r2SCAN predicts that Ni4KP2 [R-3m] has a magnetization M of 0.0 μB per atom.
In the lab, Ga5Mn2 (P4/mbm) shows a saturation moment per atom of 0.3871 μB (magnetisation measurement). r2SCAN predicts that Ga5Mn2 [P4/mbm] (remark: the magnetic order is undecided) has a magnetization M of 0.7 μB per atom.
r²SCANh predicts that tetragonal BaO2 [I4/mmm] has a magnetization M of 0.0 μB per atom.
PBEsol predicts that InGeTe3 [R-3] has a magnetization M of 0.0 μB per atom.